Calculated properties

| Compound | Space group | System | measured | Method | Remark | Result |
|---|---|---|---|---|---|---|
| Mn$_2$Pb$_2$STe$_3$ | C2/m, #12 | - | - | PBEsol | not the ground state | highest spin magnetic moment among all atomic sites 4.109 μB |
| MgMnSe2 | P4/mmm | - | - | r2SCAN | not the ground state | highest spin magnetic moment among all atomic sites 4.622 μB; orbital magnetic moment of the most magnetic element 0.005 μB |
| MnLaSbO$_6$ | P312, #149 | biaxially strained by +1% in the (0001) plane | - | PBEsol | - | highest spin magnetic moment among all atomic sites 2.702 μB; MAE (positive for easy axis) 0.003 meV/atom; magnetocrystalline anisotropy energy per unit volume (positive values favor an easy axis) 0.042 MJ/m³; orbital magnetic moment of the most magnetic element -0.023 μB; E(ε) − E(0) 2.100 meV/atom; mean biaxial stress (tension positive) 2.747 GPa |
| MoTiZrO$_6$ | Cm, #8 | same cell size and shape as HfZrMoO$_6$ | - | HSE06 | - | highest spin magnetic moment among all atomic sites 1.739 μB |
| CoRh$_2$ | Cm, #8 | 120° spin spiral | - | PBEsol | - | highest spin magnetic moment among all atomic sites 1.477 μB; density of states N(E) averaged over approximately E$_F$ ± 0.4 eV 1.746 states/eV per atom |
| O3-lithium chromium oxide | - | ↑↓↑↓ spin stacking of (10$\bar{1}$1) planes | LiCrO2 (R-3m): ordered moment = 2.68 μB (for Cr, give or take 0.13) | PBEsol+U | - | highest spin magnetic moment among all atomic sites 2.932 μB |
| Mn$_2$KCs$_2$F$_7$ | I4/mmm, #139 | - | - | PBE+U | - | highest spin magnetic moment among all atomic sites 4.660 μB |
| NbMn$_2$MgO$_6$ | P1, #1 | - | - | vdW-DF-cx | - | highest spin magnetic moment among all atomic sites 4.297 μB |